First-principles data

The (100) surface of KLaTiO4 [P4/nmm] (5.7 Å film) was studied in r²SCAN+rVV10, where its IP equals 4.5 eV.
LaBiAl2O6 [I-42m] was studied in SevenNet-0 (machine-learned potential), where its formation enthalpy equals -2.7 eV per atom.
Within DFT-PBEsol, the (11-20) surface of Al3NPAs [P3m1] (3.7 Å film) is found to have an IP of 5.6 eV.
In the lab, ZrSiO4 (zircon, I41/amd) shows a formation enthalpy of -2033.4 kJ/mol. Within DFT-PBEsol, ZrSiO4 [P2] is found to have a formation enthalpy of -3.0 eV per atom.
Experiment gives HfTiO4 (orthorhombic alpha-PbO2 type, disordered, Pbcn) a formation enthalpy of -2034 kJ/mol (powder, 298 K, oxide-melt solution calorimetry with tabulated oxide enthalpies). HfTiO4 [P21212] was studied in DFT-PBEsol, where its formation enthalpy equals -3.3 eV per atom.
As measured, SiO2 (amorphous) has a mean surface energy of 0.26 J/m² (296 K, total surface energy, anhydrous, heat of solution). Within DFT-r2SCAN, a rutile-type SiO2(100) slab (10.6 Å thick film) (remark: doubtful: it includes the strain energy of another functional's geometry) is found to have a surface energy per unit area of 1.4 J m⁻².
Neutral V_In (site 5 of 6) in In6AlPAs6 [P1] (28 atoms per supercell) was studied in DFT-r2SCAN, where its mean radial displacement of the defect's first coordination shell (positive outward) equals -0.256 Å and its largest displacement magnitude among host-lattice atoms equals 0.371 Å.
Within SCAN, Ga4Al2P3Sb2As [Cm] is found to have a hole effective mass (harmonic mean over directions) of 0.172 m_0.
Al_Sn in SnS2 [I4_1/amd] (1 out of 8) was studied in DFT-PBE, where its lattice parameter a equals 7.382 Å, its lattice constant c equals 10.48 Å, its mean dopant-site bond length (CN = 6) equals 2.464 Å and its relative variation of the volume per atom equals -2.622 %.
a CaHfO2F2(11-20) slab [R3m] (7.4 Å thick film) was studied in HSE06@PBE, where its IP equals 6.9 eV.
Measurements on LiInTe2 (I-42d) find a = 6.419, c = 12.486 Å (tetragonal). chalcopyrite LiInTe2 [I-42d] was studied in DFT-r2SCAN, where its lattice parameter a equals 6.495 Å and its lattice constant c equals 12.67 Å.
HfZr2S2Se2Te2 [C2] was studied in rVV10, where its density of states within about 0.4 eV of the Fermi energy equals 0.160 states/eV per atom.
Within DFT-PBEsol, an ordered Hf0.5Ti0.5Si(010) slab [P2_1/m] (9.3 Å thick film) is found to have a density of states within about 0.2 eV of the Fermi energy of 0.481 states/eV per atom.
Within r²SCAN+rVV10, the (100) surface of TiGeO4 [Cmmm] (12.8 Å film) is found to have a surface energy per unit area of 1.0 J m⁻².
Within RPBE+D3, a sheet of 4H-PbI2 [P63mc] (2 layers) is found to have an IP of 6.2 eV.
an ordered Al0.5Ga0.5N(10-10) slab [R-3m] (4.3 Å thick film) was studied in DFT-PBE, where its CBM depth below vacuum equals 3.7 eV.
cubic Laves phase CaPt2 was studied in TPSS, where its density of states within about 0.4 eV of the Fermi energy equals 0.579 states/eV per atom.
Within DFT-PBEsol, CuPt-ordered Al0.5Ga0.5As [R3m] is found to have a volume of 23 Å3/atom.
An ultrathin sheet of graphite (C) [P6_3/mmc] (N = 2 layers) was studied in rev-vdW-DF2 (remark: doubtful: differences from other cells or methods may come from unequal k-meshes, smearings or other settings), where its energy of cleavage equals 0.4 J m⁻².
The (11-20) surface of CdZnO2 [R3m] (8.4 Å film) was studied in DFT-PBE, where its IP equals 5.7 eV.
Within DFT-PBEsol, an InBi(001) slab [P4/nmm] (19.6 Å thick film) (remark: doubtful) is found to have a density of states within about 0.2 eV of the Fermi energy of 0.331 states/eV per atom.
Within DFT (LDA), HfZrGe2O8 [P422] (remark: doubtful) is found to have a hole effective mass (harmonic mean over directions) of 3.848 m_0.
Within DFT-r2SCAN, Cd substituting for Al in LaNi4Al [P-6m2] (1 in 6) (remark: doubtful: it includes the strain energy of another functional's geometry) is found to have an energy of substitution of 1.5 eV.
Sn3CSi12 [P3m1] was studied in PET-OMat-S (machine-learned potential), where its volume equals 21 Å3/atom.
Within DFT-r2SCAN, a B2 MnPd(110) slab [Pm-3m] (13.0 Å thick film) (remark: not the ground state) is found to have a work function Φ of 4.5 eV.
Experiment gives GaTe (C2/m) a band gap of 1.8 eV (layered, 0 K). Within PBE0@PBE, monoclinic GaTe [C2/m] is found to have a computed smallest valence-to-conduction band gap at the same k-point of 1.928 eV.
Within DFT-PBE, a Mo2CoS4(100) slab [C2/m] (11.3 Å thick film) is found to have a nearest-neighbor distance averaged over all atoms of 2.280 Å, a slab thickness between the outermost nuclei of 10.29 Å and a shortest interatomic distance of 2.204 Å.
Au substituting for Ni in NiIn2 [I4/mcm] (1 in 8) was studied in PET-OMat-S (machine-learned potential), where its energy of substitution equals 0.1 eV.
Within WC, the (0001) surface of Rb3Bi [P63/mmc] (11.6 Å film) is found to have a surface energy per unit area of 0.2 J m⁻².
Within r²SCAN+SOC, the (100) surface of ThRh2Si2 [I4/mmm] (8.1 Å film) is found to have a work function Φ of 4.1 eV.
Within DFT-PBE, Zn_Tl in TlBiTe2 [R-3m] (1 out of 7) is found to have a lattice parameter a of 4.569 Å, a lattice constant c of 23.61 Å, a mean dopant-site bond length (CN = 6) of 3.262 Å and a relative variation of the volume per atom of -2.916 %.
Within DFT-PBE, neutral V_Hf in rocksalt HfN [Fm-3m] (32 atoms per supercell) is found to have a mean radial displacement of the defect's first coordination shell (positive outward) of 0.057 Å and a largest displacement magnitude among host-lattice atoms of 0.057 Å.